compound	symmetry	system	method	result	experimental value
InAl$_{2}$N$_{3}$	P3m1	biaxially strained by +1.5% in the (0001) plane	PBE+D3	theoretical direct band gap 1.259 eV	-
cubic boron phosphide	-	10 GPa	PBEsol	theoretical electronic band gap 1.0 eV	BP (zincblende, F-43m) at ambient pressure: band gap = 2.1 eV (300 K)
CdTe (cadmium telluride)	-	(001) in-plane biaxial strain of +3.6%, no out-of-plane cell relaxation	HSE06@PBE	theoretical electronic band gap 1.1 eV	unstrained CdTe (sphalerite, F-43m): band gap = 1.5 eV (at Γ)
2H-tin disulfide	-	-	PBE+D3	theoretical direct band gap 1.550 eV	smallest direct gap = 2.88 eV (optical measurement)